Calculated properties

## monoclinic Pb3Bi(PO4)3 in Cc
r2SCAN+D3 results
lattice parameter a: 10.368 angstrom
b-axis lattice constant: 14.639 angstrom
lattice parameter c: 8.966 angstrom
unit-cell angle β: 125.25 °

## rocksalt LaTe
PBE results
bulk modulus: 55 GPa
experimental value: bulk modulus 60.6 GPa

## β-GaS in P63/mmc
LDA results
electronic contribution to the dielectric constant: 6.78
experimental value: electronic permittivity 6.7 (hexagonal, in the basal plane)

## B1 BaSe
vdW-DF-cx results
bulk modulus: 40 GPa
experimental value: bulk modulus 36 GPa (rock-salt)

## perovskite KNiF3
r²SCAN results
lattice parameter a: 4.008 angstrom
experimental value: a = 4.012 Å (cubic perovskite, X-ray diffraction)

## cubic La2O3 in Ia-3
r2SCANh results
lattice parameter a: 11.365 angstrom
experimental value: a = 11.309 Å (cubic, powder, 298 K, minority phase in V-Fe-Ti-Cr-La alloy, 5 at% La, XRD Rietveld refinement)

## tetragonal CuFeS2 in I-42d
rVV10 results
longitudinal acoustic velocity (vL): 5.03 km/s
transverse speed of sound: 2.35 km/s
TD: 298 K
experimental value: longitudinal speed of sound 4.72 km/s (tetragonal chalcopyrite, ceramic, 300 K, ultrasonic 5 MHz transducer), transverse speed of sound 2.536 km/s (tetragonal chalcopyrite, ceramic, 300 K, ultrasonic 5 MHz transducer), Debye temperature 294 K (chalcopyrite)

## mullite-type Bi2Ga4O9
B3LYP results
enthalpy of formation: -1.8 eV atom⁻¹

## C15 CaAl2 in Fd-3m
B3LYP results
C33: 105 GPa
C44: 33.4 GPa
C66: 33.4 GPa

## Cu3Mg(OH)6Cl2 in P-3m1
HSEsol results
volume per atom: 11 A^3/atom
experimental value: volume 10.88 Å³/atom (293 K, diffraction)

## Co3Al2Si3O12 garnet
vdW-DF-cx results
volume per atom: 9 A^3/atom
experimental value: volume 9.40 Å³/atom (diffraction)

## rocksalt PbS
OFR2 results
isotropic shear modulus: 32.9 GPa
isotropic modulus of elasticity E: 83.8 GPa
Poisson's ratio (polycrystalline average): 0.273
C11: 150 GPa
C12: 17.2 GPa
C13: 17.2 GPa
experimental value: shear modulus 33 GPa (cubic, 293 K, polycrystal average from single-crystal data), Young's modulus 71.5 GPa (galena), Poisson's ratio 0.27 (polycrystal), C11 127 GPa (rock salt, 300 K), C12 29.8 GPa (300 K)

## hexagonal Ta4AlC3 in P63/mmc
vdW-DF2 results
lattice parameter a: 3.194 angstrom
lattice parameter c: 24.525 angstrom
experimental value: a = 3.108, c = 24.057 Å (polycrystal, XRD)

## NaYbP2S6 in P-1
PBE results
Yb spin moment: 0.53 Bohr magnetons

## BaGd2CuO5 in Pnma
r2SCANh results
theoretical direct band gap: 3.01 eV

## monoclinic TaCl3 in C2/m
r²SCAN results
theoretical band gap: 0.6 eV

## PbHfO3 in Pbam
rVV10 results
enthalpy of formation: -2.7 eV atom⁻¹

## tetragonal CeRhIn5 in P4/mmm
r²SCAN results
Ce spin moment: 0.95 Bohr magnetons
experimental value: ordered moment 0.75 μB (for Ce)

## tetragonal Tl2TeBr6 in P4/mnc
r2SCAN, corrected for spin-orbit coupling results
theoretical band gap: 2.1 eV
experimental value: optical gap 2.06 eV (optical)

## monoclinic BeAl6O10 in P21/c
HSE06+D3 results
theoretical band gap: 7.7 eV

## A-type Ce2O3, structure from r2SCAN with a Hubbard U correction
PBE0 results
theoretical direct band gap: 3.76 eV
experimental value: band gap 2.4 eV

## α-AgGaO2 in R-3m
revTPSS results
enthalpy of formation: -1.2 eV atom⁻¹

## Dy2O3 in Ia-3
B3LYP results
remark: 4f levels left out
theoretical direct band gap: 5.80 eV
experimental value: band gap 5.0 eV

## Ca2AlTaO6 in P21/c
PBEsol results
remark: of the electrons alone, at long wavelengths
optical index n: 2.09
birefringence δ: 0.0179